MgC2O4 (P2_1/c, monoclinic) was studied in r²SCAN+rVV10, where its computed minimum direct energy gap equals 3.95 eV. Within HSE06, Ba2ZrSnO6 (Fm-3m) is found to have a computed minimum direct energy gap of 5.90 eV. Measurements on BaZr0.5Sn0.5O3 (alloy, Pm-3m) find a band gap of 4.2 eV (UV-vis diffuse reflectance at room temperature).